DFT results

| Compound | Symmetry | Case | Theory | Result | measured |
|---|---|---|---|---|---|
| Ca2CdAs2 | Cmc21 | neutral Ca vacancy (5-fold site), 30-atom cell | rev-vdW-DF2 | calculated max. energy gap near EF 0.872 eV; calculated E_LUMO − E_HOMO 0.000 eV | undoped Ca2CdAs2 (Cmc21): band gap 1.0 eV (UV/vis absorption) |
| chalcopyrite GaCuTe2 | I-42d | Ga-site Cr, sublattice concentration 1/10 | DFT (r2SCAN) | calculated max. energy gap near EF 0.475 eV; calculated E_LUMO − E_HOMO 0.000 eV | undoped GaCuTe2 (I-42d): band gap 1.24 eV (at about 300 K) |
| hexagonal diamond Si | - | substitutional Nb atom, sublattice concentration 1/36 | hybrid DFT (HSE06) | calculated max. energy gap near EF 0.411 eV; calculated E_LUMO − E_HOMO 0.000 eV; cell spin magnetic moment 1 μ_B; maximum atom-resolved spin moment 0.651 μ_B | undoped Si (4-layer polytype, P63/mmc): band gap 1.2 eV (optical transmission) |
| VNbO5 | Pnma | - | hybrid DFT (HSE06) | calculated max. energy gap near EF 3.272 eV; calculated E_LUMO − E_HOMO 3.272 eV | - |